Simulation summary

mBEEF predicts that Cu3Ti2 (Cmcm) ([001]–[100] shear strain: +4.5%) has a mean density of states in a window of roughly ±0.2 eV centred on EF of 0.559 states/eV per atom, a spin polarization ratio near the Fermi energy of 18.74 % and a largest local spin magnetic moment μ_spin of 0.601 μ_B.

DFT-HSE06 predicts that SnLa2O (P4/nmm) has a mean density of states in a window of roughly ±0.2 eV centred on EF of 0.155 states/eV per atom.

DFT (LDA) predicts that Heusler Co2MnSi (Fm-3m) (+2.4% biaxial strain in (001), no Poisson relaxation) has a mean density of states in a window of roughly ±0.2 eV centred on EF of 0.347 states/eV per atom, a Fermi velocity averaged over the Fermi surface of 4.618 10⁵ m/s, a spin polarization ratio near the Fermi energy of 76.41 %, a largest local spin magnetic moment μ_spin of 2.905 μ_B, an E_strained − E_unstrained of 20.51 meV per atom and an average in-plane normal stress (+ tensile, − compressive) of 12.36 GPa. Experiment gives unstrained Co2MnSi (Heusler, Fm-3m) an ordered moment of 3.57 μB (for Mn).

DFT (LDA) gives FeB-type MnB a mean density of states in a window of roughly ±0.2 eV centred on EF of 0.764 states/eV per atom, a spin polarization ratio near the Fermi energy of 33.66 % and a largest local spin magnetic moment μ_spin of 1.728 μ_B.

DFT-r2SCAN gives Co4PtMn (Cmmm) a mean density of states in a window of roughly ±0.2 eV centred on EF of 0.683 states/eV per atom, a spin polarization ratio near the Fermi energy of -50.32 % and a largest local spin magnetic moment μ_spin of 3.702 μ_B.

PBEsol+SOC predicts that PtCoFeV (Pmmm) (remark: doubtful) has a mean density of states in a window of roughly ±0.2 eV centred on EF of 0.606 states/eV per atom, a largest local spin magnetic moment μ_spin of 2.039 μ_B and a largest absolute orbital contribution to an atom's magnetic moment of 0.061 μ_B.

DFT (LDA) gives Au2U (P6/mmm) (remark: not the ground state) a mean density of states in a window of roughly ±0.2 eV centred on EF of 1.729 states/eV per atom, a Fermi velocity averaged over the Fermi surface of 1.743 10⁵ m/s, a spin polarization ratio near the Fermi energy of 73.28 % and a largest local spin magnetic moment μ_spin of 1.717 μ_B. Measurements on it find an ordered moment of 1 μB (for U, 2 K, magnetometry and neutron diffraction).

r²SCAN+rVV10 gives Co7Ag (Fm-3m) a mean density of states in a window of roughly ±0.2 eV centred on EF of 0.934 states/eV per atom, a spin polarization ratio near the Fermi energy of -68.37 % and a largest local spin magnetic moment μ_spin of 1.955 μ_B.

DFT-r2SCAN gives hexagonal Mn3Ge (P6_3/mmc) (uniaxial strain ∥ [0001]: +1.5%) a mean density of states in a window of roughly ±0.2 eV centred on EF of 0.736 states/eV per atom, a largest local spin magnetic moment μ_spin of 3.537 μ_B, an E_strained − E_unstrained of 1.727 meV per atom and a σ (uniaxial, tension positive) of 2.147 GPa. In experiments on unstrained Mn3Ge (hexagonal, breathing kagome, P63/mmc), the ordered moment is 2.2 μB (for Mn, 10 K, polarized neutron diffraction).

DFT-PBEsol gives Mo3Sb (Pm-3n) (ε_biax = +3% in the (001) plane) a mean density of states in a window of roughly ±0.2 eV centred on EF of 0.738 states/eV per atom, an E_strained − E_unstrained of 37.42 meV per atom and an average in-plane normal stress (+ tensile, − compressive) of 11.71 GPa.

DFT-PBEsol predicts that IrTi7 (Fm-3m) has a mean density of states in a window of roughly ±0.2 eV centred on EF of 1.758 states/eV per atom.

DFT (LDA) gives Al3Co2W3 (P-62m) (ε_biax = +2.4% in the (11-20) plane) a mean density of states in a window of roughly ±0.2 eV centred on EF of 0.691 states/eV per atom, an E_strained − E_unstrained of 15.34 meV per atom and an average in-plane normal stress (+ tensile, − compressive) of 7.484 GPa.